## BaGdO (space group P4/nmm)
r2SCAN results
remark: the magnetic order is undecided
site magnetic moment (max.): 6.89 Bohr magnetons
saturation magnetic polarisation Js: 0.04 T
magnitude of the spin polarisation P at the Fermi energy: 55 %
E(lowest non-FM order) − E(FM): -7.4 meV per magnetic atom

## Cu3HfO5 (space group P21)
r2SCAN results
site magnetic moment (max.): 0.58 Bohr magnetons
E(lowest non-FM order) − E(FM): -65 meV per magnetic atom

## monoclinic FeS (space group P2/c, No. 13)
r2SCAN results
site magnetic moment (max.): 3.15 Bohr magnetons
saturation magnetic polarisation Js: 0.00 T
magnitude of the spin polarisation P at the Fermi energy: 0.00 %
E(lowest non-FM order) − E(FM): -152.5 meV per magnetic atom
measured: FeS (hexagonal): ordered moment 4 μB (for Fe, neutron diffraction)

## triclinic Ti2Ba2Te5 (space group P-1, No. 2)
r2SCAN results
site magnetic moment (max.): 0.64 Bohr magnetons
saturation magnetic polarisation Js: 0.00 T

## cubic Fe3VScLu (space group P213, No. 198)
r2SCAN results
site magnetic moment (max.): 2.61 Bohr magnetons
saturation magnetic polarisation Js: 0.36 T
magnitude of the spin polarisation P at the Fermi energy: 14 %

## monoclinic GeRuO4 (space group P21/c, No. 14)
r2SCAN results
site magnetic moment (max.): 0.99 Bohr magnetons
saturation magnetic polarisation Js: 0.00 T
E(lowest non-FM order) − E(FM): -185.3 meV per magnetic atom

## hexagonal Th3SeS2 (space group P-6m2, No. 187)
r2SCAN results
remark: the magnetic order is undecided
site magnetic moment (max.): 0.06 Bohr magnetons
saturation magnetic polarisation Js: 0.03 T
magnitude of the spin polarisation P at the Fermi energy: 8 %
E(lowest non-FM order) − E(FM): 0.0 meV per magnetic atom

## Cr2SnSe5 (space group C2/m)
r2SCAN+rVV10 results
site magnetic moment (max.): 2.99 Bohr magnetons
saturation magnetic polarisation Js: 0.00 T
E(lowest non-FM order) − E(FM): -9 meV per magnetic atom

## orthorhombic Fe2PrSrO5F (space group Imm2, No. 44)
r2SCAN results
remark: 4f moments left out
site magnetic moment (max.): 3.71 Bohr magnetons
saturation magnetic polarisation Js: 0.00 T
E(lowest non-FM order) − E(FM): -327 meV per magnetic atom

## trigonal RuZrCoO6 (space group P-31c, No. 163)
r2SCAN+U results
site magnetic moment (max.): 1.44 Bohr magnetons
saturation magnetic polarisation Js: 0.00 T
E(lowest non-FM order) − E(FM): -97 meV per magnetic atom

## triclinic RuScAg2O5 (space group P1, No. 1)
r2SCAN results
site magnetic moment (max.): 1.29 Bohr magnetons
saturation magnetic polarisation Js: 0.00 T
magnitude of the spin polarisation P at the Fermi energy: 44 %
E(lowest non-FM order) − E(FM): -161 meV per magnetic atom

## hexagonal CrAuS2 (space group P63/mmc, No. 194)
r2SCAN results
site magnetic moment (max.): 2.74 Bohr magnetons
saturation magnetic polarisation Js: 0.00 T
E(lowest non-FM order) − E(FM): -8 meV per magnetic atom

## monoclinic V6Sc2LaSr7O24 (space group C2/m, No. 12)
r2SCAN results
remark: the magnetic order is undecided
site magnetic moment (max.): 0.73 Bohr magnetons
saturation magnetic polarisation Js: 0.12 T
magnitude of the spin polarisation P at the Fermi energy: 100 %
E(lowest non-FM order) − E(FM): 10 meV per magnetic atom

## cubic Fe2V5Si (space group Pn-3m, No. 224)
r2SCAN results
site magnetic moment (max.): 1.90 Bohr magnetons
saturation magnetic polarisation Js: 0.34 T
magnitude of the spin polarisation P at the Fermi energy: 21 %

## rhombohedral Mo3Fe5O12 (space group R-3, No. 148)
r2SCAN+U results
remark: the magnetic order is undecided
site magnetic moment (max.): 3.92 Bohr magnetons
saturation magnetic polarisation Js: 0.00 T
E(lowest non-FM order) − E(FM): -259.5 meV per magnetic atom

## hexagonal CrB2 (space group P63/mmc, No. 194)
r2SCAN results
remark: the magnetic order is undecided
site magnetic moment (max.): 0.27 Bohr magnetons
saturation magnetic polarisation Js: 0.00 T
magnitude of the spin polarisation P at the Fermi energy: 0.00 %
E(lowest non-FM order) − E(FM): -3 meV per magnetic atom
measured: CrB2 (hexagonal C32 (AlB2-type), P6/mmm): ordered moment 0.5 μB (single crystal, for Cr, neutron scattering)